Simulation summary

AsCd2Cl in P3m1, #156 by PBE+D3(BJ) -> calculated bandgap 0.00 eV
Rb4F2BrCl in P4/m by SevenNet-0 (machine-learned potential) (remark: doubtful: the cell and its end members may not have kept one structure) -> mixing enthalpy with respect to P4/mbm Rb2FBr and P4/mbm Rb2FCl 1.046 meV per atom
CGe2Si (11-20) surface in P3m1, #156, 8.8-Å-thick slab by DFT-r2SCAN -> calculated bandgap 0.15 eV
BiNaS2 (11-20) surface in R-3m, #166, 8.0-Å-thick slab by HSE06@PBE -> calculated bandgap 2.50 eV [measured: BiNaS2 (alloy, Fm-3m): band gap = 1.4 eV (nanostructure, optical absorption)]
C3GeSi4 in P-43m, #215 by MACE-MPA-0 (machine-learned potential) -> mixing enthalpy with respect to F-43m SiGe and F-43m SiC 354.6 meV per atom
MoS2Te2W in Pm, #6 by optB86b-vdW -> density of states within about 0.4 eV of the Fermi energy 0.305 states/eV per atom
diamond cubic Si (001) surface, 9.5 Å film with H-terminated surfaces by DFT-PBEsol -> slab thickness between the outermost non-H nuclei 8.100 angstrom, smallest separation between two non-hydrogen atoms 2.342 angstrom
Ga3SeTe2 in Cm, #8, free-standing 2D crystal, N = 2 layers by PBE+D3(BJ) (remark: doubtful) -> CBM depth below vacuum 3.90 eV
Al7Au3Lu in R-3c, #167, Li at the Au position (Li_Au), 1 out of 12 by DFT-r2SCAN -> unit-cell parameter a 8.005 angstrom, lattice constant c 20.88 angstrom, ⟨d⟩ from the doped site to its 7 NNs 2.570 angstrom, volumetric strain based on volume per atom -0.199 %
TaZr (010) surface in Cmmm, #65, 9.5-Å-thick slab by DFT-PBEsol -> electron work function 4.16 eV
Ge3C in R3m, neutral Ge vacancy (next to 1 C), 28-atom cell by DFT-PBEsol -> density of states within about 0.4 eV of the Fermi energy 0.164 states/eV per atom
In2Ga4AsSb5 in Pm by DFT-PBEsol -> density of states within about 0.4 eV of the Fermi energy 0.077 states/eV per atom
Al2AsSb in R3m, #160 by DFT-PBEsol -> average electron effective mass 0.10 m₀
Hf2S3Se5Zr2, free-standing 2D crystal by DFT-HSE06 -> calculated bandgap 1.39 eV
Ag2As2S3Te3 in Cm, #8 by PBE+rVV10L (remark: doubtful: it includes the strain energy of another functional's geometry) -> ΔH_f 0.04 eV atom⁻¹
CdMgO6Zn4 in P3m1, #156, neutral antisite Mg on the Zn sublattice (Mg_Zn) (site 4 of 4), 36-atom host supercell, chemical potentials taken from the elemental phases by DFT-r2SCAN -> ΔE_f -2.54 eV
MoS2Se2Ti in P3m1, #156, neutral antisite Ti on the Mo sublattice (Ti_Mo), 24-atom host supercell, chemical potentials taken from the elemental phases by DFT (LDA) (remark: doubtful: it includes the strain energy of another functional's geometry) -> ΔE_f -0.60 eV
Zr3CN in R-3, (0001) surface, 21.1 Å film by DFT-PBEsol -> electron work function 4.67 eV
fcc Ir, neutral interstitial N (N_i), 27-atom host supercell, chemical potentials taken from the elemental phases by DFT-PBEsol (remark: doubtful: it includes the strain energy of another functional's geometry) -> ΔE_f 2.79 eV
Al2InN3 in Cmc2_1, #36 by DFT-r2SCAN -> calculated largest E_g near the Fermi energy 1.978 eV, calculated energy gap between occupied and unoccupied states 1.978 eV
theta-Al2Cu in I4/mcm, #140 by DFT-PBEsol -> density of states within about 0.4 eV of the Fermi energy 0.342 states/eV per atom
NbO6Pb2Ti in P4/mmm, #123, Bi at the Ti position (Bi_Ti), 1 out of 4 by DFT (LDA) -> unit-cell parameter a 4.015 angstrom, lattice constant c 8.035 angstrom, ⟨d⟩ from the doped site to its 6 NNs 2.204 angstrom, volumetric strain based on volume per atom 5.230 %
HfMoSi8TiZr in P2, #3 by AM05 -> density of states within about 0.4 eV of the Fermi energy 0.312 states/eV per atom, mixing enthalpy with respect to P2 Zr2TiMoSi8 and P2 Hf2TiMoSi8 0.736 meV per atom
AgAs2CuS2 in Pmn2_1, #31, neutral antisite Cu on the Ag sublattice (Cu_Ag), simulation box of 24 atoms by DFT-PBE -> density of states within about 0.4 eV of the Fermi energy 0.097 states/eV per atom
MgO10P2Ti2 in P2_1/c, #14, neutral Ti self-interstitial (Ti_i), simulation box of 30 atoms by DFT-PBEsol -> maximum atomic displacement in the host lattice 0.310 angstrom
monoclinic Ag2CO3 (001) surface, 10.0-Å-thick slab by DFT-PBE -> mean distance to the closest neighbouring atom 1.581 angstrom, separation of the film's two opposite outermost atomic planes 8.966 angstrom, shortest interatomic distance 1.284 angstrom
BaCaO12Sr2Zr4 in Imm2, #44 by BLYP (remark: doubtful) -> reciprocal of the direction-averaged inverse hole effective mass 1.782 m₀
ZrO2 in P42/nmc by MACE-MPA-0+D3(BJ) (machine-learned potential) -> cell volume per atom 11.5 Å³/atom [measured: volume = 11.13 Å³/atom (diffraction)]
CdCl4Mn in P2/m, #10, free-standing 2D crystal, layer count 1 by rev-vdW-DF2 -> energy of cleavage 0.20 J/m2
NaNO2 in Imm2 by DFT (LDA) -> calculated bandgap 2.30 eV [measured: optical gap = 3.14 eV (293 K)]
CNa2SSr2 in P-6, #174, Cl at the S position (Cl_S) (site 2 of 3), 1 out of 6 by RPBE+D3 (remark: doubtful: the moment doesn't fit the electron count, so bands are partly filled on this k-mesh) -> net spin magnetisation per cell 0.555 Bohr magnetons, largest single-site spin moment (m_max) 0.012 Bohr magnetons
Ge2N8Si2SnZr in Pm, #6, B at the Ge position (B_Ge) (site 1 of 2), 1 out of 6 by r2SCAN+D3(BJ) (remark: doubtful: it includes the strain energy of another functional's geometry) -> substitutional energy 1.19 eV